Calculated properties

Crystal & Space group & Case & lab value & Theory & Remark & Magnetization M [μ_B/atom] \\
\hline
cubic Zn12Mn & Im-3, #204 & - & - & GGA-PBEsol & - & 0.17 \\
cubic Mn4N & Pm-3m, #221 & -1.5% biaxial strain parallel to (110) & unstrained Mn4N (Pm-3m): saturation moment per atom 0.2 μB & HSE06 hybrid DFT & - & 2.58 \\
CrBiO3 & Pm-3m & - & CrBiO3 (C2/c): saturation moment per atom 0.01 μB (in a saturating field, approximate weak net moment of antiferromagnet, below 120 K) & TASK & not the ground state & 0.60 \\
tetragonal Pd5Pt2Fe2Mn & P4mm, #99 & -2.4% biaxial strain parallel to (001) & - & DFT-LDA & - & 1.14 \\
tetragonal PtFe7 & I4/mmm, #139 & - & - & HSE06 hybrid DFT & - & 2.78 \\
Fe2Se3 & R-3 & spins ferromagnetic & - & OFR2 & - & 0.40 \\
monoclinic IrHfSr2O6 & C2/m, #12 & at a pressure of 10 GPa & - & vdW-DF-cx & - & 0.04 \\
cubic FeMnRb2C6N6 & Fm-3m, #225 & -0.5% axial strain in the [111] direction & - & GGA-PBEsol & - & 0.06 \\
fct PtCo & - & - & net moment 1.2 μB/atom & HSE06 hybrid DFT & - & 1.25 \\
hexagonal FePd3 & P6_3/mmc, #194 & - & FePd3 (Pm-3m): saturation moment per atom 1.09 μB (experimental moment per formula unit) & DFT-LDA & - & 1.04 \\
MnGe & P213 & +1.5% uniaxial strain along [001] & unstrained MnGe (cubic B20 (FeSi type), P213): saturation moment per atom 1 μB (ceramic, high-field magnetisation) & GGA-PBEsol & - & 0.95 \\
orthorhombic Fe2MnSi3 & Cmmm, #65 & - & - & GGA-PBEsol & - & 0.68 \\
hexagonal Fe6HfGe4Si2 & P6/mmm, #191 & - & - & r2SCAN meta-GGA & - & 0.00 \\
monoclinic Ni6Ru4Co3Fe & Pm, #6 & - & - & HSE06 hybrid DFT & doubtful: the cell isn't fully relaxed & 1.43 \\
PuBr3 & - & sheet & - & PBEsol+U & - & 1.25 \\
tetragonal NiO & I4/mmm, #139 & FM configuration & - & r2SCAN+rVV10 & - & 1.00 \\